Simulation summary

- HfMn3CuZn [R3m]: WC electronic DOS in a window of about ±0.2 eV centered on the Fermi energy 0.935 states/eV per atom
- calcium triphosphide (CaP3) [C2/m]: DFT (PBEsol) average volume per atom 19.7 Å³ per atom
- dimolybdenum carbide (Mo2C) [P-3m1]: r2SCAN meta-GGA electronic DOS in a window of about ±0.2 eV centered on the Fermi energy 0.467 states/eV per atom, mean Fermi speed 6.504 10⁵ m/s
- YWB4 [P6/mmm]: RPA@r2SCAN formation energy -0.48 eV atom⁻¹
- GaAl3SbAs3 [R3m], uniaxially strained by -2.4% along [1-100]: SCAN+rVV10 E_strain 4.508 meV/atom, tension-positive uniaxial stress -2.741 GPa
- Ge3S3Se2Te [P3m1]: rVV10 average volume per atom 22.9 Å³ per atom
- MgCl2 [P42/mnm]: r2SCAN meta-GGA wavenumber of the lowest-lying optical phonon at the Brillouin zone centre (negative if imaginary) 25.46 cm^-1
- Ba2LuAuO6 [Fm-3m]: PET-MAD-S 1.6+D3(BJ) (machine-learned potential) average volume per atom 14.3 Å³ per atom
- KInS [P21/m], under biaxial strain of +1% in the (001) plane: DFT (PBEsol) (remark: without LO-TO splitting) highest Γ-point phonon frequency 224 cm^-1
- HfSi2GeO8 [Cmm2]: DFT-LDA electron effective mass 0.48 m_e
- Zr3Ge [Pm-3m]: r2SCAN meta-GGA electronic DOS in a window of about ±0.2 eV centered on the Fermi energy 0.957 states/eV per atom, mean Fermi speed 3.781 10⁵ m/s, Drude ħω_p (rms average over x, y and z) 4.608 eV, direction-averaged resistivity scaling figure of merit (ρ0λ) 11.08 10⁻¹⁶ Ω m²
- Ba2ScTiO6 [Fm-3m], in the Ba2ScSnO6 lattice: DFT-LDA calculated bandgap 0.00 eV
- Mg3Zn2S3Se2 [R3m], pressurized to 1 GPa: r2SCAN meta-GGA (remark: without LO-TO splitting) highest Γ-point phonon frequency 396 cm^-1
- MgIn2ZnF6 [Fm-3m]: DFT (PBEsol) formation energy -2.35 eV atom⁻¹
- SrBi2O4 [C2/m], +2% axial strain along [001] at fixed cross-section: HSE06+D3(BJ) calculated minimum direct energy gap 3.858 eV, E_strain 0.868 meV/atom, tension-positive uniaxial stress 0.769 GPa
- BaCaAu2As2 [C2/m]: r2SCAN meta-GGA cell length a 7.778 Å, b-axis lattice constant 4.493 Å, lattice parameter c 8.503 Å, ρ 8.061 g/cm^3, average distance from each atom to its closest neighbor 2.835 Å, avg. distance from As to its 3 NNs 2.597 Å
- Sc2AlIn [Fm-3m]: DFT (PBEsol) C44 76.07 GPa, isotropic Poisson ratio (VRH) 0.333
- PdAg8 [I4/mmm]: r2SCAN-L electronic DOS in a window of about ±0.2 eV centered on the Fermi energy 0.257 states/eV per atom
- MgTi2Sn [P4/mmm], in the MgSc2Sn lattice: r2SCAN meta-GGA (remark: doubtful) DOS spin polarization near EF 49.07 %
- NaSrSeCl [R3m]: PET-OMat-S (machine-learned potential) formation energy -1.92 eV atom⁻¹
- lanthanum tantalate (LaTaO4) [I41/a]: DFT (PBEsol) (remark: without LO-TO splitting) highest Γ-point phonon frequency 808 cm^-1 [experiment: LaTaO4 (P21/c): highest zone-centre phonon = 832 cm⁻¹ (polycrystal, 97.5% dense, infrared reflectivity fit)]
- Mg2GeSiAs4 [I-4], on the lattice of Mg2SnSiAs4: SevenNet-l3i5 (machine-learned potential) wavenumber of the lowest-lying optical phonon at the Brillouin zone centre (negative if imaginary) 75.00 cm^-1
- InAlPAs [Pmm2], uniaxially strained by -0.75% along [001]: r2SCAN meta-GGA wavenumber of the lowest-lying optical phonon at the Brillouin zone centre (negative if imaginary) 50.29 cm^-1
- CdHgSSe [P3m1]: DFT (PBEsol) (remark: without LO-TO splitting) highest Γ-point phonon frequency 281 cm^-1